niobium diarsenide (NbAs2) (space group C2/m, #12)
functional: GGA-PBE
shortest distance between two atoms: 2.482 Å

CoNiPt (010) (space group Imm2, #44), 8.9-Å-thick slab
functional: GGA-PBE
work function: 4.92 eV

AlCu3 (space group P21/m, #11)
functional: revPBE
density of states within about 0.4 eV of the Fermi level: 0.273 states/eV per atom

Hf2O8TiZr (space group Pm, #6), neutral oxygen vacancy (VO) (next to 1 Ti), 24 atoms/cell
functional: GGA-PBEsol
computed widest gap near the Fermi level: 2.503 eV
computed gap between filled and empty levels: 0.427 eV

Ag3Sb (100) (space group Pmmn, #59), 9.8-Å-thick slab
functional: PBEsol+D3
remark: doubtful: it includes the strain energy of another functional's geometry
surface energy: 1.11 J/m²

Cu2Ru4Ta3Ti3 (10-10) (space group P-3m1, #164), 3.8-Å-thick slab
functional: r²SCAN
work function: 3.95 eV

BiSbSeTe2, two-dimensional (2D) nanosheet
functional: r²SCAN
lattice constant a: 4.266 Å
lattice constant b: 7.395 Å
height between the outermost atoms: 7.564 Å

PdSbTe (001) (space group P213, #198), 13.3-Å-thick slab
functional: GGA-PBE
surface energy: 0.40 J/m²

FeB4 (space group Pnnm), (010) surface, 7.9 Å film
functional: GGA-PBEsol
work function: 5.83 eV

Ge7Si2Sn (space group Cm, #8)
functional: GGA-PBEsol
density of states within about 0.4 eV of the Fermi level: 0.070 states/eV per atom

TiSSe (space group P3m1), sheet, 2 layers
functional: PBE+D3(BJ)
remark: doubtful
work function: 5.51 eV

Ti2HfCN2 (space group I4/mmm)
functional: PET-OMAD-S (machine-learned potential)
lowest optical phonon at the zone centre (negative if imaginary): 172.3 cm⁻¹

Hg4S3Se (space group P-43m, #215)
functional: HSE
computed band gap: 0.30 eV

gamma-lithium aluminium oxide (001), 7.8-Å-thick slab
functional: revTPSS
remark: doubtful: it includes the strain energy of another functional's geometry
surface energy: 1.68 J/m²

Al2As3Ga (space group Cmc21, #36)
functional: r²SCAN+rVV10
hole mass (harmonic mean over directions): 0.274 m_e
shear modulus (Hill average): 44.35 GPa
Young's modulus (Hill average): 111.5 GPa
highest zone-centre vibration of the computed cell: 362.3 cm⁻¹

Zn5Se2Te3 (space group Cm), In substituting for Zn (site 1 of 5), 1 in 15
functional: GGA-PBEsol
remark: doubtful: it includes the strain energy of another functional's geometry
substitution energy: 1.24 eV

AgAu4 (10-11) (space group R-3m, #166), 5.0-Å-thick slab
functional: GGA-PBE
mean distance to the nearest neighbour: 2.791 Å
distance between the film's outermost nuclei: 3.998 Å
shortest distance between two atoms: 2.782 Å

Hf4N5Zr (space group I4/m, #87), neutral nitrogen vacancy (VN) (next to 4 Hf and 2 Zr), 30 atoms/cell
functional: r²SCAN+rVV10
density of states within about 0.4 eV of the Fermi level: 0.314 states/eV per atom

CoHfNiSi2 (space group I-4m2, #119), neutral cobalt vacancy (VCo), 25 atoms/cell
functional: GGA-PBEsol
mean outward shift of the defect site's first shell of neighbours: -0.185 Å
largest shift of a host atom: 0.186 Å

Ga5P2N2As (space group Cm)
functional: DFT-LDA
remark: doubtful: it includes the strain energy of another functional's geometry
energy of mixing from Ga5P4As and Ga5N4As in the Cm structure: 81.35 meV/atom

Hf3ZrN4 (space group Pm-3m)
functional: GGA-PBEsol
energy of formation: -1.97 eV per atom

hexagonal close-packed iridium (0001), 11.1-Å-thick slab
functional: GGA-PBE
density of states within about 0.2 eV of the Fermi level: 1.141 states/eV per atom

AsBe2K2P (space group P-6m2, #187), tellurium on the arsenic site (TeAs), 1 in every 4 substituted
functional: r²SCAN
remark: doubtful: it includes the strain energy of another functional's geometry
substitution energy: 0.83 eV

Ge3Si2Sn3 (space group Fmm2, #42)
functional: GFN1-xTB (tight binding)
bulk modulus: 69 GPa

AlLaNi4 (space group P-6m2, #187)
functional: GGA-PBEsol
density of states within about 0.4 eV of the Fermi level: 0.670 states/eV per atom

tetragonal lead(II) titanate
functional: GGA-PBEsol
mean electronic relative permittivity: 7.191
long-wavelength refractive index (mean over directions): 2.682
experiment: electronic permittivity 6.25, refractive index 2.668 (ceramic, at 633 nm, 300 K, ellipsometry)

Al3AsNP (11-20) (space group P3m1, #156), 5.5-Å-thick slab
functional: WC
computed smallest direct gap: 0.719 eV

C3Ge (100) (space group Imm2, #44), 5.7-Å-thick slab
functional: GGA-PBE
work function: 4.99 eV

zirconium monosulfide (ZrS) (space group Pmmn, #59), hafnium on the zirconium site (HfZr), 6.25% Hf-doped, under +1% (100) epitaxial strain
functional: GGA-PBE
lattice constant a: 3.557 Å
lattice constant b: 3.643 Å
lattice constant c: 5.591 Å
mean distance from the doped site to its 6 nearest neighbours: 2.662 Å
change in volume per atom: -0.313 %

In2SSe (space group P3m1, #156), two-dimensional (2D) nanosheet, 1L
functional: HSE06@PBE
computed smallest direct gap: 2.534 eV

CoFe, (110)-oriented slab, ~12 Å thick, outermost Fe replaced by Al
functional: DFT-LDA
net moment: 1.46 μB per atom

GaO3Sc (space group P3m1, #156), two-dimensional (2D) nanosheet, 2L
functional: PBE+D3(BJ)
mean distance to the nearest neighbour: 1.908 Å
height between the outermost atoms: 11.47 Å
mean spacing of the layers: 6.949 Å